crystal; space group; system; theory; remark; result; experiment
NaCl-type CsH; -; -; PBE; -; average volume per atom 33.3 Å³ per atom; volume = 32.40 Å³/atom (diffraction)
Al7P6As; R3m, rhombohedral; -; LDA; -; electron effective mass 0.32 mₑ; -
CuS2; Pa-3; -1% uniaxial strain along [111]; PBEsol; -; "density of states within about 0.4 eV of the Fermi energy 0.504 states/eV per atom; strain energy 0.668 meV per atom; axial stress under uniaxial loading (tensile positive) -1.234 GPa"; -
Ga5AlP6; Pm, monoclinic; -; PET-OMat-S (machine-learned potential); -; formation energy from the elements -0.46 eV atom⁻¹; -
FeCo3; P4/mmm; -; PBEsol; -; "lattice constant a 2.459 Å; cell length c 7.025 Å; calculated density 9.094 g cm⁻³; average nearest-neighbor distance 2.444 Å; shortest Co nearest-neighbour distance 2.439 Å; distance from Co to its farthest first-shell neighbor 2.505 Å"; -
MnCoPt3Pd3; P-4m2, tetragonal; -; RPBE; -; calculated electronic band gap 0.00 eV; -
Si6Ge3CSn2; P1, triclinic; (010) biaxial strain, ε∥ = +3%, ε⊥ = 0; PBEsol; -; "average nearest-neighbor distance 2.260 Å; shortest C nearest-neighbour distance 1.984 Å; distance from C to its farthest first-shell neighbor 2.115 Å"; -
ErNiSi4; Pbam, orthorhombic; -; PBE; -; "lattice constant a 7.148 Å; b-axis length 16.24 Å; cell length c 3.605 Å"; -
Ce3ZrO8; C2/m; at 20 GPa; HSE06; -; calculated electronic band gap 4.00 eV; -
NdFeNi4; P-6m2; -1.2% uniaxial strain along [0001]; PBEsol; -; "lattice constant a 4.913 Å; cell length c 3.849 Å; calculated density 8.973 g cm⁻³; average nearest-neighbor distance 2.465 Å; shortest Fe nearest-neighbour distance 2.392 Å; distance from Fe to its farthest first-shell neighbor 2.392 Å"; -
GeHf5N8; Pm; -; r2SCAN; doubtful; hole eff. mass (directional harmonic avg.) 1.706 mₑ; -
Ca7La; P-6m2, hexagonal; (0001) biaxial strain, ε = -1%; SevenNet-0 (machine-learned potential); -; average volume per atom 41.1 Å³ per atom; -
Na6TiV2F18; P-3m1, trigonal; -; PBE+U; -; calculated gap between occupied and unoccupied bands at the sampled k-points (may overestimate the band gap, reported as 0 below 0.1 eV) 1.92 eV; -
3C-SiC; F-43m, cubic; (001) biaxial strain, ε = +0.5%; GFN1-xTB (tight binding); -; electron effective mass 0.43 mₑ; unstrained SiC (zincblende, F-43m): electron mass = 0.31 m_e
Sn6O; P-31m, trigonal; -; revTPSS; doubtful: it includes the strain energy of another functional's geometry; formation energy from the elements -0.26 eV atom⁻¹; -
CoBr2; -; ultrathin sheet, uniaxial ε = +0.8% along the shortest lattice translation; PBEsol; -; vacuum work function 5.69 eV; -
ordered Cd0.25Mg0.5Zn0.25Te; Cm, monoclinic; -; r2SCAN; -; "lattice constant a 16.78 Å; b-axis length 4.515 Å; cell length c 7.827 Å; calculated density 4.665 g cm⁻³; average nearest-neighbor distance 2.731 Å; angle between the a and c axes of the conventional cell 117.8 °"; -
GeBiSbTe4; C2/m, monoclinic; (001) biaxial strain, ε = -1.6%; PBEsol; doubtful: the average over energy may be far from the value at the Fermi level itself, and can even change the other way; density of states within about 0.4 eV of the Fermi energy 0.443 states/eV per atom; -
Cd5HgS2Se4; P3m1; -; PBE+D3; -; electron effective mass 0.06 mₑ; -
ordered Zr0.5Ti0.5Si; Pmmm, orthorhombic; at 2 GPa; r2SCAN; doubtful: the k-mesh, or the interpolation on it, may be too coarse; "density of states within about 0.2 eV of the Fermi energy 0.446 states/eV per atom; average Fermi velocity 5.247 10⁵ m/s"; -
NiI2; -; ultrathin sheet; PBE; -; "average nearest-neighbor distance 2.742 Å; thickness between the outermost atoms 3.016 Å; lattice constant a 3.966 Å; mean distance between the nickel site and the 4 closest atoms 2.742 Å"; -
PbS; -; ultrathin sheet; PBE; -; hole eff. mass (directional harmonic avg.) 0.177 mₑ; -
NbMoN2; Imm2, orthorhombic; (001) biaxial strain, ε∥ = +3%, ε⊥ = 0; PBE; -; density of states within about 0.2 eV of the Fermi energy 0.396 states/eV per atom; -
SbBr3; C2/m, monoclinic; uniaxial strain ∥ [100]: -1.6%; PBE+D3(BJ); -; "lattice constant a 6.868 Å; b-axis length 12.17 Å; cell length c 6.809 Å; calculated density 4.468 g cm⁻³; average nearest-neighbor distance 2.823 Å; shortest Sb nearest-neighbour distance 2.820 Å"; unstrained SbBr3 (phase not stated): density = 4.35 g/cm³ (298 K)